{"formula": "(010) ordered Ge0.5Si0.5O2 surface", "sg": "P2_1/c", "case": "thickness t = 6.6 Å", "xc": "r2SCAN+D3(BJ)-ATM", "ionization energy [eV]": 8.91}
{"formula": "(110) Ti2SnN3Br surface", "sg": "P4/mmm", "case": "thickness t = 4.3 Å", "xc": "DFT-PBE", "ionization energy [eV]": 4.95}
{"formula": "GaAlBi2", "sg": "P3m1", "case": "(11-20) surface, 11.2 Å film", "xc": "DFT-r2SCAN", "ionization energy [eV]": 4.54}
{"formula": "ordered BiOCl0.75Br0.25", "sg": "Amm2", "case": "2D form, 2 monolayers", "xc": "DFT-HSE06", "ionization energy [eV]": 8.06}
{"formula": "(001) ordered Mg0.8Zn0.2O surface", "sg": "Immm", "case": "thickness t = 7.5 Å", "xc": "RPBE", "ionization energy [eV]": 4.05}
{"formula": "tin(IV) sulfide", "case": "2D form", "xc": "DFT-PBEsol", "ionization energy [eV]": 6.81}
{"formula": "(010) CaCd2C3N6 surface", "sg": "C2/m", "case": "thickness t = 16.0 Å", "xc": "PBE0@PBE", "ionization energy [eV]": 6.41}
{"formula": "alpha-germanium monoselenide", "sg": "Pnma", "case": "2D form, 3 monolayers", "xc": "DFT (LDA)", "ionization energy [eV]": 4.70, "lab value": "GeSe (orthorhombic layered, Pnma): ionisation energy = 5.48 eV (XPS)"}
{"formula": "ordered AlSe0.5S0.5", "sg": "P-3m1", "case": "2D form, 2 monolayers", "xc": "DFT-r2SCAN", "ionization energy [eV]": 6.04}
{"formula": "ilmenite-type MgGeO3", "sg": "R-3", "case": "(0001) surface, 9.2 Å film", "xc": "PBE+rVV10L", "ionization energy [eV]": 5.85}
{"formula": "(100) hafnia surface", "sg": "P4_2/nmc", "case": "thickness t = 9.0 Å", "xc": "PW91", "ionization energy [eV]": 4.97}
{"formula": "chalcopyrite CuInSe2", "sg": "I-42d", "case": "(110) surface, 8.2 Å film", "xc": "DFT-PBE", "ionization energy [eV]": 4.79, "lab value": "CuInSe2 (I-42d): ionisation energy = 5.65 eV (single crystal, (011) face, photoelectron spectroscopy)"}
{"formula": "(110) zinc-blende cuprous chloride surface", "sg": "F-43m", "case": "thickness t = 5.6 Å", "xc": "DFT (LDA)", "ionization energy [eV]": 5.59}
{"formula": "(11-20) ordered In0.4Ga0.4Al0.2As surface", "sg": "R3m", "case": "thickness t = 6.3 Å", "xc": "HSEsol", "ionization energy [eV]": 5.48}
{"formula": "(010) ordered Hf0.5Zr0.5O2 surface", "sg": "Pc", "case": "thickness t = 5.0 Å", "xc": "HSE06@PBE", "ionization energy [eV]": 8.39}
{"formula": "Mo2S3Se", "sg": "Pm", "case": "sheet, 2 layers", "xc": "rVV10", "remark": "doubtful", "ionization energy [eV]": 5.88}
{"formula": "(11-20) delafossite copper indium oxide surface", "case": "thickness t = 6.7 Å", "xc": "DFT-PBE", "ionization energy [eV]": 4.74}
{"formula": "ZrSSe", "sg": "P3m1", "case": "2D form, 2 monolayers", "xc": "rev-vdW-DF2", "remark": "doubtful", "ionization energy [eV]": 5.93}
{"formula": "aluminum antimonide", "case": "(110)-oriented film, ~13 Å thick, outermost Sb replaced by P", "xc": "DFT-HSE06", "ionization energy [eV]": 5.34}
{"formula": "LuNbO4", "sg": "P2/c", "case": "(001) surface, 10.4 Å film", "xc": "DFT-PBEsol", "ionization energy [eV]": 7.29}
{"formula": "(11-20) ordered YSc0.5Al0.5N2 surface", "sg": "R3m", "case": "thickness t = 4.9 Å", "xc": "DFT-PBEsol", "ionization energy [eV]": 3.31}
{"formula": "(10-10) 4H-silicon carbide surface", "case": "5.3 Å thick hydrogen-passivated film", "xc": "DFT-PBE", "ionization energy [eV]": 5.11}
{"formula": "Cd2AsBr", "sg": "R3m", "case": "2D form, layer number N = 1", "xc": "LAK", "remark": "doubtful", "ionization energy [eV]": 4.42}
{"formula": "AlBN2", "case": "2D form", "xc": "rSCAN", "ionization energy [eV]": 5.58}
{"formula": "(10-11) hexagonal lutetia surface", "case": "thickness t = 8.1 Å", "xc": "DFT (LDA)", "ionization energy [eV]": 5.86}
{"formula": "(110) boron nitride surface", "sg": "F-43m", "case": "thickness t = 5.1 Å", "xc": "PW91", "ionization energy [eV]": 6.55}
{"formula": "(110) Cd3SeS2 surface", "sg": "Cmc2_1", "case": "thickness t = 6.3 Å", "xc": "HSE06@PBE", "ionization energy [eV]": 6.64}
{"formula": "(001) baddeleyite-type titania surface", "sg": "P2_1/c", "case": "thickness t = 9.9 Å", "xc": "DFT-PBE", "ionization energy [eV]": 7.65, "lab value": "TiO2 (P42/mnm): ionisation energy = 7.36 eV (single crystal, (001) face, photoelectron spectroscopy)"}
{"formula": "KI", "sg": "Fm-3m", "case": "(001) surface, 7.0 Å film", "xc": "HSE06@PBE", "ionization energy [eV]": 6.45, "lab value": "KI (Fm-3m): ionisation energy = 7 eV (approximate intrinsic photoelectric threshold, photoemission threshold)"}
{"formula": "Ge2PBr", "case": "2D form", "xc": "DFT-PBE", "ionization energy [eV]": 5.50}
{"formula": "(0001) beta-silicon nitride surface", "case": "thickness t = 5.8 Å", "xc": "optB88-vdW", "ionization energy [eV]": 6.43}
{"formula": "(10-10) NaBaP surface", "sg": "P-62m", "case": "thickness t = 20.4 Å", "xc": "B3LYP", "ionization energy [eV]": 2.71}